Simulation summary

DFT-PBE gives orthorhombic CrMn4GeC (space group Cmc2_1) a formation enthalpy of -0.1 eV/atom.
DFT-PBEsol gives LiScF4 (space group R-3m) (+3% shear strain between [0001] and [1-100]) a calculated band gap of 6.0 eV.
As measured, Si3N4 (c (cubic), Fd-3m) has a band gap of 4.8 eV. DFT-PBE predicts that β-Si3N4 (space group P6_3/m) has a calculated lowest direct band-gap energy E_dir of 4.439 eV.
SevenNet-0 (machine-learned potential) gives rhombohedral Ba3Al3SiGe2 (space group R32) a formation enthalpy of -0.5 eV/atom.
DFT-PBE predicts that tetragonal Ti2NbCN2 (space group I4mm) (with the lattice vectors of Hf2NbCN2) has a DOS within ~0.2 eV of EF of 0.385 states/eV per atom.
SCAN predicts that Re2Pt2SnSb (space group R3m) has a magnetic moment per atom of 0.5 μB/atom.
DFT-PBE gives monoclinic K6TaNbO16 (space group C2) a cell volume per atom of 16 A^3/atom.
r2SCAN+D4 predicts that monoclinic In5PAs4 (space group Cm) (remark: doubtful: the gap is so narrow that the bands may be inverted) has a directionally averaged hole effective mass (harmonic mean) of 0.052 m₀.
DFT-r2SCAN gives orthorhombic Ni4GeSi3 (space group Amm2) (biaxially strained by +1.5% in the (001) plane) a cell volume per atom of 12 A^3/atom.
When PdGe (Pnma) is measured, a = 5.782, b = 3.481, c = 6.259 Å (diffraction, on the paper's own axes). DFT-PBE predicts that MnP-type PdGe (space group Pnma) has a D_calc of 8.961 g/cm³, a mean nearest-neighbour (NN) spacing of 2.517 Å, an a of 5.814 Å, a unit-cell edge length b of 3.610 Å, a lattice parameter c of 6.322 Å and a ⟨dNN⟩ (Pd site, 10-fold coordination) of 2.765 Å.
HSE06@PBE gives triclinic CdSnSiGeO7 (space group P1) a calculated band gap of 4.1 eV.
DFT-PBEsol gives orthorhombic Al4Sb3As (space group Amm2) (biaxially strained by +1.6% in the (001) plane) a calculated lowest direct band-gap energy E_dir of 0.318 eV.
DFT-PBEsol gives TiTa2Co9 (space group P4/mmm) a formation enthalpy of -0.3 eV/atom.
DFT-PBE gives Zn2AsF (space group R3m) (at 2 GPa) (remark: doubtful) a lattice parameter c of 13.11 Å.
revTPSS gives VTaO4 (space group I41md) (+2% biaxial strain in the (001) plane) a magnetic moment per atom of 0.3 μB/atom.
revTPSS predicts that SrCaHfTiO6 (space group F-43m) (remark: doubtful) has a directionally averaged hole effective mass (harmonic mean) of 1.172 m₀.
DFT-r2SCAN gives orthorhombic Hf3ZrO8 (space group Amm2) (biaxially strained by -0.8% in the (100) plane) a longest Hf bond length in the first coordination shell of 2.063 Å and an out-of-plane strain normal to (100) of 0.650 %.
DFT-PBE gives tetragonal Ca2LaTaN4 (space group I-4m2) (remark: doubtful: it includes the strain energy of another functional's geometry) a formation enthalpy of -1.4 eV/atom.
PBE+D3(BJ) predicts that hexagonal InGaSe2 (space group P6_3mc) has an a of 3.892 Å, a lattice parameter c of 16.41 Å, a D_calc of 5.283 g/cm³ and a mean nearest-neighbour (NN) spacing of 2.570 Å.
rev-vdW-DF2 gives rhombohedral SnPbSTe (space group R3m) (under 6 GPa pressure) an a of 4.220 Å, a lattice parameter c of 20.46 Å, a D_calc of 7.667 g/cm³, a mean nearest-neighbour (NN) spacing of 2.906 Å, a longest Pb bond length in the first coordination shell of 3.118 Å and a dilatation ΔV/V of -9.613 %.
PW91 gives hexagonal KCdCO3F (space group P-6m2) (remark: doubtful: it includes the strain energy of another functional's geometry) a formation enthalpy of -1.8 eV/atom.
r2SCAN+D3(BJ) gives tetragonal GeSi4C5 (space group I-4m2) (+1.2% uniaxial strain parallel to [110]) a ΔE vs. the undeformed cell of 1.617 meV per atom and a uniaxial stress (+ tensile, − compressive) of 4.138 GPa.
DFT-PBE gives Na2AuScF6 (space group Fm-3m) (remark: doubtful) a directionally averaged hole effective mass (harmonic mean) of 2.064 m₀.
SevenNet-0 (machine-learned potential) gives HfO2 (space group Pca21) (-1% biaxial strain in the (001) plane) a ΔE vs. the undeformed cell of 3.092 meV per atom and a ⟨σ∥⟩ (tension positive) of -4.462 GPa.